Formula; Symmetry; System; Method; Remark; Result; experimental value
MgMoN2; P63/mmc; -1% uniaxial strain along [0001]; HSE06; -; calculated E_gap 1.2 eV; -
alpha-BeO; -; +3.6% uniaxial deformation along [1-100]; r²SCAN; -; calculated minimum vertical band gap 8.199 eV; unstrained BeO (P63mc): band gap 10.6 eV
orthorhombic MgSnPBi; I2_12_12_1; -; OFR2; doubtful: it includes the strain energy of another functional's geometry; formation energy per atom -0.1 eV atom⁻¹; -
rhombohedral Hg4SSe2Te; R3m; -; PET-OMat-S (machine-learned potential); -; formation energy per atom -0.2 eV atom⁻¹; -
tetragonal intermetallic Ni5Ag; P4/mmm; -; EAM (force field); -; "elastic stiffness coefficient c44 69.03 GPa; Poisson's ratio (Voigt–Reuss–Hill average) 0.324; isotropic aggregate VP 4.706 km/s; transverse wave speed cT in a polycrystalline solid 2.404 km/s; ΘD (elastic) 348.9 K"; -
VZnSe2; P-4m2; -; LDA; -; net magnetization 0.0 Bohr magnetons per atom; -
Bi2GeO5; Cmc21; -; MVS; -; calculated E_gap 3.2 eV; Bi2GeO5 (orthorhombic, Cmc21): optical gap 3.35 eV (powder, nanostructure, from absorption edge near 370 nm, nanosheet microflowers, UV-vis diffuse reflectance)
tetragonal intermetallic Zr2Ir; I4/mcm; -; GAM; -; minimum optical phonon frequency ω_min at the Γ point (imaginary modes negative) 75.86 1/cm; -
hexagonal zirconium indium nitride (Zr2InN); P6_3/mmc; -; WC; -; electronic DOS in a window of about ±0.2 eV centered on the Fermi energy 0.413 states/eV per atom; -
tetragonal intermetallic YNiHgSn2; I-4m2; -; SevenNet-l3i5 (machine-learned potential); -; mean atomic volume 23 Å3/atom; -
tetragonal intermetallic Nb5Fe; P4/mmm; -; r²SCAN; -; calculated E_gap 0.0 eV; -
tetragonal magnesium mercury telluride (MgHgTe2); P-4m2; -; SG4; -; "highest zone-center phonon frequency of the computed cell 253.6 1/cm; HgTe–MgTe mixing energy (F-43m endmembers as reference) 13.86 meV/atom"; -
MgYAu4; F-43m; -; PBEsol+SOC; -; calculated E_gap 0.0 eV; -
cubic gadolinium gallium oxide (Gd3GaO); Pm-3m; -; MACE-MPA-0 (machine-learned potential); not the ground state; minimum optical phonon frequency ω_min at the Γ point (imaginary modes negative) 78.61 1/cm; -
ZrTiMnPd; P4mm; -; r²SCAN; -; "a 3.100 angstrom; lattice parameter c 6.545 angstrom; theoretical density 7.932 g/cc; nearest-neighbor distance averaged over all atoms 2.654 angstrom; average bond length from Mn to its 4 closest atoms 2.582 angstrom"; -
tetragonal silver aluminum selenide (AgAlSe2); P-4m2; -; r²SCAN; -; mean atomic volume 25 Å3/atom; AgAlSe2 (I-42d): volume 23.83 Å³/atom (diffraction)